LaIrGa₂ intermetallic (No. 63) by DFT-PBEsol => average volume per atom 20.4 Å^3/atom
Al₃As₄B (No. 8) by SevenNet-l3i5+D3(BJ) (machine-learned potential) => average volume per atom 20.3 Å^3/atom
copper cobalt iodide (Cu₂CoI₄) (No. 42) by MACE-MPA-0 (machine-learned potential) => average volume per atom 31.8 Å^3/atom
hexagonal nickel monoselenide by SOGGA => average volume per atom 14.5 Å^3/atom; vs measured: volume = 15.55 Å³/atom (diffraction)
aluminum phosphide (Al₁₃P₂) (No. 166) by DFT-r2SCAN => average volume per atom 24.3 Å^3/atom
CuNa₅O₂Te (No. 123) by DFT-PBEsol => average volume per atom 20.5 Å^3/atom
niobium germanide (Nb₂Ge) (No. 139) by MS0 => average volume per atom 16.8 Å^3/atom
HfS₂Se₄Zr₂ (No. 156), -1.5% biaxial strain in the (0001) plane by rVV10 => average volume per atom 24.4 Å^3/atom
Zr₃Sn intermetallic (No. 82) by DFT-r2SCAN => average volume per atom 23.5 Å^3/atom; vs measured: Zr3Sn (Pm-3n): volume = 22.31 Å³/atom (diffraction)
α-titanium by WC => average volume per atom 16.7 Å^3/atom; vs measured: volume = 17.66 Å³/atom (diffraction)
silicon(IV) selenide (No. 205) by rev-vdW-DF2 => average volume per atom 19.9 Å^3/atom; vs measured: SiSe2 (Ibam): volume = 28.25 Å³/atom (diffraction)
PtAu2InBi (P3m1) by HISS => average volume per atom 24.6 Å^3/atom
titanium vanadium telluride (Ti₂VTe₄) (No. 2), +0.8% biaxial strain in the (001) plane by DFT-PBEsol => average volume per atom 22.8 Å^3/atom
ordered Si₀.₁₂₅Ge₀.₈₇₅ (No. 115) by rSCAN => average volume per atom 22.5 Å^3/atom
orthorhombic dibismuth triselenide by GFN1-xTB (tight binding) (remark: doubtful: it relaxed to a cell whose proportions differ from the given one's by over 8%) => average volume per atom 25.2 Å^3/atom; vs measured: volume = 28.11 Å³/atom (diffraction)
BaCaPbSe₄Sr (No. 1) by DFT-PBEsol (remark: doubtful: it relaxed to a cell whose proportions differ from the given one's by over 8%) => average volume per atom 29.8 Å^3/atom
C₈Si₅W₃ (No. 156) by DFT-r2SCAN => average volume per atom 11.3 Å^3/atom
ordered RhAl₀.₅In₀.₅ (No. 164) by DFT-PBEsol => average volume per atom 14.8 Å^3/atom
La₄MgIn₃ intermetallic (No. 166) by DFT-HSE06 => average volume per atom 31.1 Å^3/atom
C₁₄H₂₂CuN₄ (No. 2) by rVV10 => average volume per atom 8.2 Å^3/atom; vs measured: volume = 8.91 Å³/atom (173 K, diffraction)
NNbO₂Sr (No. 123) by revPBE0 => average volume per atom 13.2 Å^3/atom
Sc₂IrAgAl₄ intermetallic (No. 38), -0.5% biaxial strain in the (010) plane by DFT-PBEsol => average volume per atom 17.2 Å^3/atom
aluminum molybdenum oxide (Al₆MoO₁₂) (No. 148) by DFT-PBEsol => average volume per atom 9.1 Å^3/atom
AuCu intermetallic (No. 221), +2.4% biaxial strain in the (001) plane by CHGNet 0.3.0 (machine-learned potential) => average volume per atom 14.9 Å^3/atom; vs measured: unstrained AuCu (P4/mmm): volume = 14.39 Å³/atom (diffraction)